Calculated properties

With PBEsol, we obtain for TaVO5 (P2/m) (at 5 GPa) a volume of 11.8 Å³/atom. Measurements on TaVO5 (Pnma) at ambient pressure find a volume of 16.19 Å³/atom (diffraction).
With r2SCAN, we obtain for Ti4VCN4 (Immm) (-1.5% biaxial strain in the (001) plane) a lattice constant a of 2.946 Å, a lattice constant b of 4.152 Å, a lattice constant c of 15.13 Å, a density of 5.572 g/cm³, a mean distance to the nearest neighbour of 2.076 Å and a shortest distance from Ti to its first shell of neighbours of 2.076 Å.
With PBEsol, we obtain for Pt2Ni2GeSi3 (Pm) (+1% uniaxial strain along [100]) a longest distance from Pt to its first shell of neighbours of 2.852 Å and a mean transverse strain of -0.342 %.
Calculations on Pt3Zn3Sn2 (Pmm2) (+2% uniaxial strain along [100]) with r2SCAN yield a density of states within about 0.2 eV of the Fermi level of 0.271 states/eV per atom, an energy relative to the unstrained cell of 0.712 meV/atom and a uniaxial stress, positive in tension of 0.640 GPa.
Calculations on ordered Ge0.2Si0.8C (I-4m2) with PBE yield a volume of 10.8 Å³/atom.
With LDA, we obtain for GaBN2 (P-62m) (remark: doubtful: it includes the strain energy of another functional's geometry) a formation energy of -0.80 eV/atom.
With PBE, we obtain for HfZr2TiN4 (Imm2) (+0.75% biaxial strain in the (001) plane) a lattice constant a of 3.152 Å, a lattice constant b of 10.89 Å, a lattice constant c of 5.388 Å, a density of 8.347 g/cm³, a mean distance to the nearest neighbour of 2.235 Å and a shortest distance from Ti to its first shell of neighbours of 2.222 Å.
Calculations on CdFe2O4 (I41/amd) with MS2 yield a largest spin moment on one atom of 1.031 μB.